Formula & Space group & System & Theory & Calculated energy gap [eV] & experimental value \\
\hline
HfNb3Si2Ge2 & Pm & +2.4% shear strain between [001] and [010] & r²SCAN & 0.0 & - \\
Mn$_3$Co$_2$Ni$_7$ & No. 47 & uniaxial ε_[100] = -2.25%, ε$_⊥$ = 0 & PBEsol & 0.0 & - \\
Pb$_7$S$_5$Se$_2$ & No. 12 & +1.5% biaxial strain parallel to (001) & HSE06 & 0.7 & - \\
Al2Te3 & I41md & - & PBEsol & 1.6 & Al2Te3 (hexagonal, P63mc): band gap = 2.3 eV \\
Co$_3$AgAu$_2$Sb$_6$ & No. 148 & - & OFR2 & 0.0 & - \\
BaLaNiSbO$_6$ & No. 8 & at p = 8 GPa & PBE0-1/3 & 6.1 & - \\
Mn$_3$AlTe$_6$ & No. 6 & - & HSE06 & 0.0 & - \\
Bi$_2$O$_2$Se & No. 139 & - & r²SCAN & 0.8 & - \\
SnS$_2$ & No. 166 & at p = 4 GPa & r²SCAN & 1.4 & SnS2 (P-3m1): band gap = 2.1 eV (n-type) \\
MnNi$_5$Ga$_4$ & No. 123 & at p = 20 GPa & PBEsol & 0.0 & - \\
AuAgZn$_2$ & No. 225 & - & HSE12 & 0.0 & - \\
Rb$_2$SiAsP & No. 46 & - & LAK & 1.5 & - \\
Ge$_5$Te$_6$ & No. 166 & +2% biaxial strain parallel to (0001) & r2SCAN+rVV10 & 0.0 & - \\
Cr$_3$C$_2$ & No. 63 & +3% biaxial strain parallel to (001) & LDA & 0.0 & unstrained Cr3C2 (Pnma): band gap = 0 eV (metallic, no gap) \\
CuAgO$_3$ & No. 5 & - & HSE06 & 1.5 & - \\
ZrS$_2$ & - & two-dimensional structure & PBEsol & 1.0 & - \\
MgZn5S4Te2 & R3 & - & GW (G0W0 from r2SCAN) & 2.8 & - \\
Ta$_2$CrRu & No. 123 & - & OFR2 & 0.0 & - \\
Ge$_4$SnO$_5$ & No. 79 & - & HSE06 & 1.4 & - \\
VNi$_2$Si$_3$ & No. 160 & - & HSE06 & 0.0 & - \\
In$_3$Ga$_4$P$_3$As$_4$ & No. 160 & - & TM & 0.2 & - \\
orthorhombic LaInO$_3$ & No. 62 & +2.4% equibiaxial strain in (001), other strain components zero & r²SCAN & 3.1 & - \\
SrCaF$_4$ & No. 123 & -1% biaxial strain parallel to (001) & DD-RSH-CAM & 13.2 & - \\
monoclinic Cu2SiS3 & Cc & +3% biaxial strain in the (001) plane, other dimensions held & HSE06 & 2.4 & unstrained Cu2SiS3 (Cc): band gap = 2.56 eV (powder) \\
HfFePd$_6$ & No. 123 & -1.6% biaxial strain parallel to (001) & PBEsol+SOC & 0.0 & - \\
C14H24N2NiO15P4 & C2/c & at 4 GPa & DD-r2SCANH & 5.2 & - \\
Ca$_2$Ir$_3$Si & No. 166 & - & r²SCAN & 0.0 & - \\
Hf$_2$PtSe$_6$ & No. 148 & - & evGW0@r2SCAN & 1.7 & - \\
AgScSe2 & P42/m & - & HSE06 & 3.3 & - \\
YFeC$_2$ & No. 129 & - & HSE03 & 0.0 & - \\
VCrB4 & Pmma & - & PBEsol & 0.0 & - \\
Zr3TiSe8 & Cmmm & - & HSE06 & 0.5 & - \\